How well do first-principles methods describe Cu3Mn2F12·12H2O (P-1)?

Volume
- calculated, r2SCAN+U: 8.53 Å³/atom
- measured: 8.80 Å³/atom (diffraction)